Simulation summary

## CsFeMo2O8 (P-3m1)
PET-OMat-S (machine-learned potential) results
average volume per atom: 19.3 Å³/atom

## Zn2As2O7 (zinc pyroarsenate) (C2/m)
SevenNet-l3i5 (machine-learned potential) results
average volume per atom: 12.5 Å³/atom
experiment: Zn2As2O7 (C2/c): volume = 12.13 Å³/atom (240 K, diffraction)

## In (Pm-3m)
LAK results
average volume per atom: 32.0 Å³/atom
experiment: In (I4/mmm): volume = 26.14 Å³/atom (diffraction)

## ZrW2MoN4 (P2/m), (001) in-plane biaxial strain of -3%
DFT-PBEsol results
average volume per atom: 9.9 Å³/atom

## BaCuRuAs2 (I-4m2)
DFT-PBE results
average volume per atom: 21.6 Å³/atom

## Ba3CdP2O (P4/mmm)
DFT-PBE results
average volume per atom: 32.8 Å³/atom

## ZrTi2NbSi8 (Pm), -1% [100] uniaxial strain
DFT (r2SCAN) results
average volume per atom: 15.0 Å³/atom

## rhombohedral bismuth ferrite
DFT (r2SCAN) results
average volume per atom: 12.4 Å³/atom
experiment: volume = 12.40 Å³/atom (10 K, diffraction)

## WN (P63mc), +2% biaxial strain in the (0001) plane
DFT (r2SCAN) results
average volume per atom: 12.1 Å³/atom
experiment: unstrained WN (P-6m2): volume = 10.23 Å³/atom (diffraction)

## TaNb3C2N2 (Pm)
DFT-PBEsol results
average volume per atom: 10.9 Å³/atom

## cubic SrTiO3 (Pm-3m), +0.8% uniaxial strain along [110]
r2SCAN+rVV10 results
average volume per atom: 12.0 Å³/atom
experiment: unstrained SrTiO3 (Pm-3m): volume = 11.85 Å³/atom (diffraction)

## SiC (silicon carbide) (R3m)
MEAM (force field) results
average volume per atom: 9.9 Å³/atom
experiment: SiC (P3m1): volume = 10.34 Å³/atom (diffraction)